Simulation summary

MACE-MPA-0 (machine-learned potential) predicts that cubic GeTe (Fm-3m) has a bulk modulus of 49 GPa. When GeTe (rhombohedral, R3m) is measured, the bulk modulus is 38.7 GPa (ceramic, 300 K, derived from ultrasonic sound velocities).
DFT (r2SCAN) predicts that ScBa2Au3O7 (Pmmm) (at 8 GPa) has a density of states N(E) averaged over approximately EF ± 0.4 eV of 0.127 states/eV per atom.
HSE06@PBE gives SnC (P63mc) a calculated electronic band gap of 1.77 eV.
SevenNet-0 (machine-learned potential) gives Co4NiSi10 (R-3m) (+3% biaxial strain in the (0001) plane) an average volume per atom of 13.3 A^3/atom.
DFT (PBE) predicts that β-NiAl has a lattice parameter a of 2.892 Å, a theoretical density of 5.882 g/cm^3, a mean nearest-neighbor separation of 2.504 Å, a shortest Al nearest-neighbour distance of 2.504 Å and a longest Al–neighbour distance in the first coordination sphere of 2.504 Å. In experiments on it, a = 2.89 Å (β, CsCl type, 298 K) and the density is 5.9 g/cm³ (298 K).
DFT (r2SCAN) predicts that rhombohedral InBPAs (R3m) has an average volume per atom of 19.5 A^3/atom.
PBE0@PBE predicts that monoclinic BeCd₄Zn₃Te₈ (Pm) (-1% equibiaxial strain in (100)) has a calculated electronic band gap of 2.71 eV.
DFT (LDA) predicts that hexagonal WMo₂VS₈ (P6̄m2) (remark: doubtful: it includes the strain energy of another functional's geometry) has a heat of formation of -1.26 eV/atom.
DFT (r2SCAN) predicts that cubic ZnS (under 6 GPa pressure) has an average volume per atom of 18.2 A^3/atom. Measurements on ZnS (F-43m) at ambient pressure find a volume of 19.78 Å³/atom (diffraction).
DFT (r2SCAN) gives WGeSi (Cmcm) (remark: doubtful) a density of states N(E) averaged over approximately EF ± 0.2 eV of 0.108 states/eV per atom.
MACE-MPA-0 (machine-learned potential) predicts that trigonal ZrSiC₂ (P3m1) has a Hill shear modulus of 28.33 GPa, a modulus of elasticity (Hill average) of 79.81 GPa, a C11 of 205.2 GPa, a C12 of 112.5 GPa, a C13 of 109.0 GPa and a C33 of 240.9 GPa.
DFT (PBEsol) predicts that SnSiC2 (P3m1) (-3% uniaxial strain along [1-100]) has an average Poisson strain of 0.603 %.
DFT (PBE) gives rhombohedral Sr₂NF (R3̄m) an average volume per atom of 19.5 A^3/atom.
DFT (PBE) gives trigonal SrZn₂Sb₂ (P3̄m1) an average volume per atom of 28.0 A^3/atom. As measured, SrZn2Sb2 (P-3m1) has a volume of 27.06 Å³/atom (diffraction).
DFT (PBE) predicts that rocksalt SnTe has an average volume per atom of 33.1 A^3/atom. Experiment gives SnTe (Fm-3m) a volume of 31.45 Å³/atom (diffraction).
DFT (PBE) gives tetragonal InGa₂Al₅N₈ (P4̄2m) (-1.5% (001) biaxial strain, out-of-plane dimension fixed) (remark: doubtful) a directionally averaged hole effective mass (harmonic mean) of 0.581 m_0.
DFT (PBEsol) gives cubic Ru (Fm3̄m) a speed of sound (shear waves, polycrystal) of 3.991 km s⁻¹ and an elastic-constant Debye temperature TD of 556.2 K. As measured, Ru (hcp, P63/mmc) has a transverse speed of sound of 3.74 km/s. As measured, Ru (hexagonal, P63/mmc) has a Debye temperature of 600 K.
DFT (PBE) predicts that NaLaRu2O6 (I-42m) (+1.6% biaxial strain in the (001) plane) has a largest single-site spin moment (m_max) of 1.033 μ_B, an E_strain of 5.138 meV/atom and an average in-plane normal stress (+ tensile, − compressive) of 4.305 GPa.
rSCAN predicts that trigonal ordered CuCl₀.₅I₀.₅ (P3m1) has an effective mass of electrons of 0.25 m_0.
PET-OMAD-S+D3(BJ) (machine-learned potential) gives hexagonal InP (P6₃mc) (in the unit cell of InAs) a C44 of 26.34 GPa, a Hill-averaged Poisson ratio of 0.214, a polycrystalline P-wave velocity of 4.285 km s⁻¹, a speed of sound (shear waves, polycrystal) of 2.586 km s⁻¹ and an elastic-constant Debye temperature TD of 282.4 K. Experiment gives unstrained InP (F-43m) a Poisson's ratio of 0.292 (isotropic average of measured elastic constants), a longitudinal speed of sound of 5.13 km/s, a transverse speed of sound of 3.08 km/s and a Debye temperature of 322 K (referred to 0 K).
MACE-MPA-0 (machine-learned potential) gives MgZnGe2O6 (R3) a Hill shear modulus of 72.70 GPa, a modulus of elasticity (Hill average) of 189.2 GPa, a C11 of 324.0 GPa, a C12 of 133.6 GPa, a C13 of 74.48 GPa and a C33 of 246.3 GPa.
DFT (PBE) gives orthorhombic ordered NbW₀.₅Mo₀.₅ (Pmm2) (under 4 GPa pressure) a lattice parameter a of 3.209 Å, a b of 4.541 Å, a c-axis lattice parameter of 9.114 Å, a theoretical density of 11.64 g/cm^3, a mean nearest-neighbor separation of 2.760 Å and a shortest W nearest-neighbour distance of 2.770 Å.
optB88-vdW gives NaLaAg10 (P6/mmm) (remark: doubtful: it includes the strain energy of another functional's geometry) a heat of formation of -0.07 eV/atom.
DFT (PBEsol) predicts that cubic Ba₂ZrMoO₆ (Fm3̄m) (ε_[111] = -2.4%, uniaxial) has a calculated electronic band gap of 0.00 eV.